First-principles data

Q: What does r2SCAN meta-GGA give for Al2BPAs2 (space group #156) (at 6 GPa) (remark: without LO-TO splitting)?
A: The top zone-centre optical mode is 683 1/cm.

Q: What does GAM give for MgK2ZnF6 (space group #225)?
A: The arithmetic mean of the Voigt and Reuss shear moduli is 37.79 GPa, the polycrystalline Young's modulus (Hill) is 96.00 GPa, the elastic stiffness constant C11 is 118.4 GPa, the elastic stiffness constant C12 is 45.24 GPa and the elastic stiffness constant C44 is 38.61 GPa.

Task: estimate the HSE06+D3(BJ) result for InClBr2 (space group #1).
Answer: mean atomic volume 29 Å³/atom

Q: What does HSE06 hybrid DFT give for Y2AlInO6 (space group #14) (on the lattice of Sc2AlInO6)?
A: The theoretical E_gap is 6.8 eV.

Measurements on unstrained AlAs (zincblende, F-43m) find a band gap of 2.15 eV (300 K, indirect).
Task: estimate the LAK result for aluminum arsenide (AlAs) (-3% uniaxial strain along [110]).
Answer: theoretical E_gap 1.9 eV

Q: What does MACE-MPA-0 (machine-learned potential) give for PdPtAgGa (space group #139) (+2% biaxial strain in the (001) plane)?
A: The min. optical phonon freq. at Γ (imag. as negative) is 66.02 1/cm.

Task: estimate the N12 result for CuSn4 (space group Ccce).
Answer: near-Fermi-level density of states (DOS, window half-width ≈ 0.4 eV) 0.439 states/eV per atom

Task: estimate the DFT (PBEsol) result for Ga4SiGeS2 (space group #82).
Answer: polycrystalline transverse sound velocity 2.900 km/s and elastic Debye temperature θD 344.8 K

Task: estimate the DFT (PBEsol) result for calcium nitride (Ca3N2) (space group #194).
Answer: bulk modulus B0 72 GPa

Task: estimate the DFT (PBEsol) result for MgPdCuGa (space group F-43m).
Answer: min. optical phonon freq. at Γ (imag. as negative) 108.2 1/cm

In experiments on CdSe0.2Te0.8 (alloy, F-43m), the band gap is 1.43 eV (photoluminescence).
Q: What does PBEsol+D3(BJ) give for ordered CdSe0.2Te0.8 (space group #44)?
A: The theoretical E_gap is 0.7 eV.

Q: What does TASK give for LiIrO2 (space group #164)?
A: The theoretical lowest direct band-gap energy E_dir is 2.555 eV.

Q: What does HSE06 hybrid DFT give for TiSn2S4Se2 (space group #164)?
A: The theoretical E_gap is 1.0 eV.

Q: What does mBJ give for YHOSe (space group #11) (-1.5% biaxial strain in the (001) plane)?
A: The theoretical E_gap is 3.0 eV.

Q: What does DFT (PBEsol) give for ZrTiAg (space group #123) (on the lattice of ZrTiCu)?
A: The out-of-plane (c-axis) ρλ product is 17.96 10⁻¹⁶ Ω m².

Q: What does PET-OMat-S (machine-learned potential) give for Li2CdGeSe4 (space group I-42m)?
A: The mean atomic volume is 23 Å³/atom.

Q: What does GW (G0W0 from r2SCAN) give for MgCdZn2Se4 (space group Amm2)?
A: The theoretical lowest direct band-gap energy E_dir is 2.456 eV.

Task: estimate the HSE06 hybrid DFT result for dizirconium silicide (Zr2Si) (space group #140) (+1.6% biaxial strain in the (001) plane) (remark: without LO-TO splitting).
Answer: top zone-centre optical mode 325 1/cm

Task: estimate the rMS-RPBEl result for Sr3Ag2Cu2P4 (space group #164).
Answer: near-Fermi-level density of states (DOS, window half-width ≈ 0.4 eV) 0.369 states/eV per atom

Task: estimate the DFT (PBEsol) result for Ga4Al3PAs6 (space group #160).
Answer: min. optical phonon freq. at Γ (imag. as negative) 36.07 1/cm

Q: What does TM give for PbNbP2O8 (space group #12)?
A: The mean atomic volume is 14 Å³/atom.

Task: estimate the MACE-MPA-0 (machine-learned potential) result for BaMgTl2Cl6 (space group #148) (remark: without LO-TO splitting).
Answer: top zone-centre optical mode 225 1/cm

Q: What does SevenNet-0 (machine-learned potential) give for Hf3C2P (space group #164)?
A: The elastic stiffness constant C44 is 136.1 GPa, the isotropic Poisson ratio (VRH) is 0.245, the isotropic aggregate VP is 5.320 km/s, the polycrystalline transverse sound velocity is 3.090 km/s and the elastic Debye temperature θD is 421.0 K.

Q: What does DFT (PBEsol) give for ScInSSe (space group #160)?
A: The bulk modulus B0 is 45 GPa.